Calculated properties

orthorhombic In₂B₃N₅ [#42] was studied in HSE06@PBE, where its calculated lowest direct band-gap energy E_dir equals 3.696 eV.
trigonal gallium indium nitride GaInN₂ [#156] was studied in GW (G0W0 from PBE), where its calculated lowest direct band-gap energy E_dir equals 0.758 eV. As measured, In0.5Ga0.5N (alloy, wurtzite, P63mc) has a band gap of 1.75 eV (film, 295 K, optical absorption).
Within PBE, hexagonal cadmium(II) telluride [#186] (under biaxial strain of +1.6% in the (0001) plane) is found to have a calculated lowest direct band-gap energy E_dir of 0.566 eV. In the lab, CdTe (P63mc) shows a band gap of 1.47 eV (film, UV-Vis absorption).
Within GW (G0W0 from PBE), tetragonal In₂PAs [#115] is found to have a calculated lowest direct band-gap energy E_dir of 0.616 eV.
tetragonal scandium hafnium tantalum oxide ScHf₂TaO₈ [#82] (under biaxial strain of +2% in the (001) plane) was studied in rSCAN, where its calculated lowest direct band-gap energy E_dir equals 4.247 eV.
monoclinic tungsten molybdenum silicide WMoSi₄ [#3] (under biaxial strain of +0.5% in the (100) plane) was studied in PBE0 (remark: doubtful: the step to a band edge, which was taken from another method's bands, may not hold here), where its calculated lowest direct band-gap energy E_dir equals 1.726 eV.
Cd2Zn2SeSTe2 [P3m1] was studied in HSE06, where its calculated lowest direct band-gap energy E_dir equals 1.655 eV.
Within PBE, cubic dilithium sulfide [#225] (in the unit cell of Li₂Se) is found to have a calculated lowest direct band-gap energy E_dir of 3.530 eV.
orthorhombic GeSi₂O₆ [#21] (under biaxial strain of -1.2% in the (001) plane) was studied in HSE06@PBE, where its calculated lowest direct band-gap energy E_dir equals 6.579 eV.
Within PBE, orthorhombic bismuth orthophosphate [#60] (in the unit cell of BiVO₄) is found to have a calculated lowest direct band-gap energy E_dir of 3.128 eV.
Within HSEsol, rhombohedral BaB₂ZrO₆ [#148] (under biaxial strain of -1% in the (0001) plane) is found to have a calculated lowest direct band-gap energy E_dir of 6.321 eV.
Within PBEsol, rhombohedral gold cadmium zirconium selenide Au₆CdZrSe₆ [#146] (under biaxial strain of +1.5% in the (0001) plane) is found to have a calculated lowest direct band-gap energy E_dir of 0.754 eV.
tetragonal CdTeMoO₆ [#113] (under biaxial strain of -1.5% in the (001) plane) was studied in HSE06@PBE, where its calculated lowest direct band-gap energy E_dir equals 4.630 eV. Experimentally, unstrained CdTeMoO6 (tetragonal, P-421m) has a band gap of 3.59 eV.
Within LDA, MgZnO2 [P-4m2] (-1.2% biaxial strain in the (100) plane) is found to have a calculated lowest direct band-gap energy E_dir of 1.839 eV. Experiment gives MgZnO2 (alloy, P63mc) a band gap of 4.5 eV (film).
Within PBEsol, monoclinic scandium lutetium tantalum oxide ScLuTa₂O₈ [#3] is found to have a calculated lowest direct band-gap energy E_dir of 4.061 eV.
Within SCAN, trigonal ScGe₂SbSe₅ [#156] is found to have a calculated lowest direct band-gap energy E_dir of 0.756 eV.